Calculations on rhombohedral lead tin chloride (PbSnCl$_{4}$) (R-3m) (-3.6% biaxial strain in the (11-20) plane, other dimensions held) with PBE yield a total energy per atom referenced to zero strain of 21.46 meV atom⁻¹ and a mean in-plane stress σ$_{∥}$ (positive = tensile) of -3.599 GPa.
Calculations on monoclinic SnCdHgSe$_{2}$S$_{2}$ (C2) with PET-OMAD-S (machine-learned potential) yield a compression modulus of 26 GPa.
Calculations on cubic cesium rubidium platinum chloride (CsRbPtCl$_{6}$) (F-43m) (at 8 GPa) with r2SCAN (remark: without LO-TO splitting) yield a maximum zone-center phonon frequency (no LO-TO splitting) of 374 cm-1.
Calculations on monoclinic Cu$_{3}$AgAs$_{4}$S$_{4}$ (Pm) (-3% biaxial strain in the (001) plane) with PBEsol yield a volume of 19.2 Å^3/atom.
Calculations on orthorhombic yttrium scandium aluminum nitride (YScAl$_{2}$N$_{4}$) (Pmmm) with PBEsol yield an enthalpy of formation of -1.35 eV per atom.
Calculations on tetragonal yttrium gallium aluminum nitride (YGa$_{2}$AlN$_{4}$) (I-4m2) with PET-MAD-S 1.6 (machine-learned potential) yield an enthalpy of formation of -0.75 eV per atom.
Calculations on tetragonal indium sodium oxide (InNaO) (P4/mmm) with SevenNet-0 (machine-learned potential) yield a lowest zone-centre optic mode frequency (negative when imaginary) of 83.52 cm-1.
With Tersoff (force field), we obtain for tetragonal CSi$_{3}$ (P-4m2) (at 6 GPa) a volume of 13.8 Å^3/atom.
With PBEsol0, we obtain for brookite titanium dioxide a computed direct band gap of 4.536 eV. When TiO2 (Pbca) is measured, the band gap is 3.0 eV (brookite).
With GW (G0W0 from PBE), we obtain for 2H-silicon carbide (-0.5% uniaxial strain along [0001]) a computed direct band gap of 4.910 eV. In experiments on unstrained SiC (3C, F-43m), the smallest direct gap is 6.0 eV (298 K).
With LDA, we obtain for FeB-type titanium monosilicide (Pnma) a longest center-to-vertex distance in the Ti coordination polyhedron of 2.725 Å.
Calculations on hexagonal tungsten vanadium nitride (W$_{2}$VN$_{3}$) (P-6) with PET-OMat-S (machine-learned potential) yield a lowest zone-centre optic mode frequency (negative when imaginary) of 126.3 cm-1.
With LDA, we obtain for an isolated sheet of Sb$_{8}$Se$_{6}$Te$_{5}$S (+3% biaxial strain in its plane) (remark: doubtful) an ionization energy of 4.89 eV.
Calculations on Te (Pm-3m) (-3% uniaxial strain along [110]) with rSCAN yield a computed electronic band gap of 0.00 eV. When unstrained Te (P3221) is measured, the band gap is 0.33 eV.
With PET-MAD-S 1.6 (machine-learned potential), we obtain for Sc3Y2AlN6 (C2/m) a G$_{VRH}$ of 132.2 GPa and a Young's modulus (Voigt–Reuss–Hill average) of 318.1 GPa.
With r2SCAN, we obtain for rhombohedral indium aluminum oxide (In$_{3}$AlO$_{6}$) (R3) (remark: doubtful) a harmonic average of the effective mass of holes over crystal directions of 2.617 mₑ.
With PBEsol, we obtain for trigonal mercury zinc sulfide (HgZn$_{3}$S$_{4}$) (P3m1) a harmonic average of the effective mass of holes over crystal directions of 0.362 mₑ.
With PBE, we obtain for orthorhombic manganese vanadium carbide (MnV$_{2}$C$_{2}$) (Pbam) a magnetic moment of 0.00 μ_B/atom.
With PBEsol, we obtain for orthorhombic LiBOTe (Pmm2) a density of 4.654 g/cm³, a nearest-neighbor distance averaged over all atoms of 1.925 Å, an a-axis length of 2.764 Å, a lattice parameter b of 4.159 Å, a c-axis length of 5.007 Å and a mean bond length between the O site and its 2 nearest neighbours of 1.572 Å.
With LDA, we obtain for Ti4SSe4Te3 (Pm) a density of electronic states g(E) within roughly 0.4 eV on either side of the Fermi level of 0.668 states/eV per atom.
With PBEsol, we obtain for trigonal magnesium phosphide (P-3m1) a harmonic average of the effective mass of holes over crystal directions of 0.297 mₑ, a G$_{VRH}$ of 30.24 GPa, a Young's modulus (Voigt–Reuss–Hill average) of 78.44 GPa, a single-crystal elastic constant C11 of 118.1 GPa and a single-crystal elastic constant C12 of 55.70 GPa.
With PBEsol, we obtain for TaMn3Zn4 (Cmmm) (+1.5% biaxial strain in the (100) plane, other dimensions held) a nearest-neighbor distance averaged over all atoms of 2.614 Å, a smallest first-neighbour distance of tantalum of 2.623 Å and a longest center-to-vertex distance in the Ta coordination polyhedron of 2.801 Å.
Calculations on trigonal Al$_{3}$Ga$_{3}$PSb$_{5}$ (P3m1) with LAK yield a harmonic average of the effective mass of holes over crystal directions of 0.170 mₑ.
Calculations on rhombohedral Al$_{2}$PSb (R3m) (-1% biaxial strain in the (0001) plane) with LDA yield a total energy per atom referenced to zero strain of 2.234 meV atom⁻¹ and a mean in-plane stress σ$_{∥}$ (positive = tensile) of -1.527 GPa.